First-principles data

| Compound | Symmetry | System | Theory | Remark | Result | experiment |
|---|---|---|---|---|---|---|
| Nb3CN2 | Pmmn | - | GGA-PBEsol | - | density of states within about 0.4 eV of the Fermi energy 0.453 states/eV per atom | - |
| MoNbN2 | P-6m2 | - | GGA-PBEsol | - | cell volume per atom 10.3 Å3/atom | - |
| Sn2AgAs2 | R-3m | - | GGA-PBEsol | - | formation energy from the elements 0.02 eV/atom | - |
| NbScS4 | I-4 | - | MACE-MPA-0 (machine-learned potential) | - | G_H 8.99 GPa; Young's modulus E in the Hill approximation 21.91 GPa; c11 21.48 GPa; c12 4.83 GPa; c13 9.47 GPa; c33 29.84 GPa | - |
| ordered In0.5Ga0.5As | P3m1 | - | PBE0 | doubtful: the run may have ended in a false, metastable or unconverged electronic or spin state | computed lowest direct band-gap energy E_dir 0.455 eV | In0.5Ga0.5As (alloy, F-43m): band gap = 0.72 eV (polycrystal, 300 K, direct, n = 5e16 to 2.5e18 cm-3, photoconductivity) |
| Sn3HfS4Se4 | - | 2D slab | SCAN | doubtful | VBM depth below vacuum 6.36 eV | - |
| antiperovskite Ca3SnO | Pm-3m | - | MACE-MPA-0 (machine-learned potential) | - | G_H 44.41 GPa; Young's modulus E in the Hill approximation 107.2 GPa; c11 105.8 GPa; c12 38.38 GPa; c44 53.41 GPa; Poisson's ratio ν_H in the Hill approximation 0.206 | - |
| copper indium selenide | I-42d | using the CuInS2 cell parameters | GGA-PBE | - | mean nearest-neighbour (NN) spacing 2.370 Å; mean bond length between the Se site and its 4 nearest neighbours 2.427 Å | - |
| ordered SrZr0.5Ti0.5O3 | I4/m | -3% equibiaxial strain in (110) | GGA-PBE | doubtful | electron effective mass 0.80 m_0 | - |
| tin monocarbide | R3m | -0.75% equibiaxial strain in (0001) | GGA-PBE | - | cell volume per atom 16.2 Å3/atom | - |
| In3SbP2 | I-4m2 | biaxially strained by -1.5% in the (110) plane, cell otherwise fixed | WC | without LO-TO splitting | highest Γ-point phonon frequency 313 cm^-1 | In3SbP2 (alloy, F-43m): highest zone-centre phonon = 295 cm⁻¹ (film, room-temperature Raman scattering) |
| Ge2Bi2SeTe4 | Cm | - | MACE-MPA-0 (machine-learned potential) | - | formation energy from the elements -0.17 eV/atom | - |